Computed values

α-Zr ((10-10) in-plane biaxial strain of +2%) was studied in DFT (PBE), where its lowest optical phonon at the zone centre (negative if imaginary) equals 72.14 cm⁻¹.
AlAg (R-3m, No. 166) (at the lattice parameters of AlCu) was studied in EAM (force field) (remark: doubtful: it relaxed to a cell whose proportions differ from the given one's by over 8%), where its lowest optical phonon at the zone centre (negative if imaginary) equals 145.5 cm⁻¹.
Ba2SrTi3O9 (Cmmm) was studied in SevenNet-l3i5 (machine-learned potential), where its lowest optical phonon at the zone centre (negative if imaginary) equals -204.2 cm⁻¹.
GaS (P-6m2) was studied in PBE+D3(BJ), where its lowest optical phonon at the zone centre (negative if imaginary) equals 26.00 cm⁻¹, its mean electronic relative permittivity equals 6.588 and its long-wavelength refractive index (mean over directions) equals 2.567. In experiments on GaS (P63/mmc), the refractive index is 2.715 (at 633 nm). In experiments on GaS (beta, hexagonal layered, P63/mmc), the electronic permittivity is 6.54 (single crystal, in the basal plane, 300 K, refractive index dispersion from transmission and reflection).
Within BLYP, a freestanding sheet of C is found to have a lowest optical phonon at the zone centre (negative if imaginary) of 874.0 cm⁻¹.
zincblende SiC ((111)-plane biaxial strain: +1%, cell clamped out of plane) was studied in GFN1-xTB (tight binding), where its lowest optical phonon at the zone centre (negative if imaginary) equals 662.0 cm⁻¹.
Within PET-OMat-S (machine-learned potential), TaHfC2 (P-6m2, No. 187) is found to have a lowest optical phonon at the zone centre (negative if imaginary) of 160.1 cm⁻¹.
TiMo3N4 (P-3m1, No. 164) was studied in MACE-MPA-0 (machine-learned potential), where its lowest optical phonon at the zone centre (negative if imaginary) equals 107.1 cm⁻¹.
Within DFT (PBEsol), Sr2BN2Br (R-3m, No. 166) ((0001)-plane biaxial strain: -3%, cell clamped out of plane) is found to have a lowest optical phonon at the zone centre (negative if imaginary) of 56.40 cm⁻¹, a mean electronic relative permittivity of 3.811, a long-wavelength refractive index (mean over directions) of 1.952 and a birefringence (extraordinary less ordinary index) of 0.100.
Ni2SeS (P-6m2, No. 187) was studied in DFT (r2SCAN), where its lowest optical phonon at the zone centre (negative if imaginary) equals 97.32 cm⁻¹.
Within PET-OMat-S (machine-learned potential), ZrTi3NbN5 (I4mm) is found to have a lowest optical phonon at the zone centre (negative if imaginary) of 107.2 cm⁻¹.
SiGe7 (P-43m) (-0.8% biaxial strain in the (111) plane) was studied in Tersoff (force field), where its lowest optical phonon at the zone centre (negative if imaginary) equals 156.8 cm⁻¹.
ZnO (F-43m, No. 216) ((111) in-plane biaxial strain of -1%) was studied in DFT (PBE), where its lowest optical phonon at the zone centre (negative if imaginary) equals 368.7 cm⁻¹.
Within DFT (PBE), YScAl2N4 (Pmm2) is found to have a lowest optical phonon at the zone centre (negative if imaginary) of -196.3 cm⁻¹.
Within DFT (PBEsol), calcite-type NaNO3 ((0001) in-plane biaxial strain of -0.75%) is found to have a lowest optical phonon at the zone centre (negative if imaginary) of 65.31 cm⁻¹, a mean electronic relative permittivity of 2.285, a long-wavelength refractive index (mean over directions) of 1.512 and a birefringence (extraordinary less ordinary index) of -0.231. Experimentally, unstrained NaNO3 (nitratine, R-3c) has a refractive index of 1.5 (at 589 nm, mean refractive index). Experimentally, unstrained NaNO3 (nitratite, R-3c) has a size of the birefringence of 0.248 (at 589 nm).
PbTiSb2 (R3m) (-3.6% uniaxial strain along [0001], other dimensions held) was studied in DFT (PBE), where its lowest optical phonon at the zone centre (negative if imaginary) equals 21.52 cm⁻¹.
Within DFT (PBE), SnGeO4 (I-4m2) (-1.2% uniaxial strain along [001]) is found to have a lowest optical phonon at the zone centre (negative if imaginary) of 122.1 cm⁻¹.
Within DFT (PBEsol), O3-NaCoO2 (R-3m) (+1% uniaxial strain along [1-100]) is found to have a lowest optical phonon at the zone centre (negative if imaginary) of 196.1 cm⁻¹.
Mg3Zn2CdO6 (P31m, No. 157) was studied in DFT (PBEsol), where its lowest optical phonon at the zone centre (negative if imaginary) equals 110.0 cm⁻¹.
hexagonal LaBr3 was studied in DFT (PBEsol), where its lowest optical phonon at the zone centre (negative if imaginary) equals 73.12 cm⁻¹, its mean electronic relative permittivity equals 4.640, its long-wavelength refractive index (mean over directions) equals 2.154 and its birefringence (extraordinary less ordinary index) equals 0.104. Measurements on LaBr3 (P63/m) find a refractive index of 2.05 (Ce-doped).
Within GFN1-xTB (tight binding), wurtzite SiGe (P63mc) (-2.4% uniaxial strain along [11-20]) is found to have a lowest optical phonon at the zone centre (negative if imaginary) of 61.21 cm⁻¹.
YPtBi (F-43m) was studied in optB88-vdW, where its lowest optical phonon at the zone centre (negative if imaginary) equals 114.6 cm⁻¹.
Within PET-OMat-S (machine-learned potential), Ge4Si (I-4m2) is found to have a lowest optical phonon at the zone centre (negative if imaginary) of 64.17 cm⁻¹.
ZrSi3C4 (R3m) was studied in PET-OMAD-S+D3(BJ) (machine-learned potential), where its lowest optical phonon at the zone centre (negative if imaginary) equals -80.53 cm⁻¹.
SnSSe (P63mc, No. 186) was studied in PBE+D3(BJ), where its lowest optical phonon at the zone centre (negative if imaginary) equals 24.27 cm⁻¹.
LiBiO2 (P4mm) (+4.5% biaxial strain in the (100) plane, other dimensions held) was studied in PBE+D3(BJ), where its lowest optical phonon at the zone centre (negative if imaginary) equals 196.5 cm⁻¹, its mean electronic relative permittivity equals 6.276 and its long-wavelength refractive index (mean over directions) equals 2.505.
Within PBE+D3(BJ), Mo2SSe2Te (P3m1, No. 156) (applied [11-20]–[0001] shear of +2.25%) is found to have a lowest optical phonon at the zone centre (negative if imaginary) of 30.45 cm⁻¹.
Within DFT (PBE), a freestanding sheet of GeS (-0.75% uniaxial strain along the shortest lattice vector) is found to have a lowest optical phonon at the zone centre (negative if imaginary) of 88.70 cm⁻¹.
Within PET-OMAD-S (machine-learned potential), LiPdO6Cl (P312, No. 149) is found to have a lowest optical phonon at the zone centre (negative if imaginary) of 111.1 cm⁻¹.
CuZnS2 (P3m1) (+3% biaxial strain in the (0001) plane, other dimensions held) was studied in DFT (PBEsol), where its lowest optical phonon at the zone centre (negative if imaginary) equals 71.67 cm⁻¹.
Within PET-MAD-S 1.6+D3(BJ) (machine-learned potential), TiSn2S4Se2 (P-3m1, No. 164) is found to have a lowest optical phonon at the zone centre (negative if imaginary) of 20.89 cm⁻¹.
WRu2Al (Fm-3m, No. 225) was studied in DFT (PBEsol), where its lowest optical phonon at the zone centre (negative if imaginary) equals 148.4 cm⁻¹.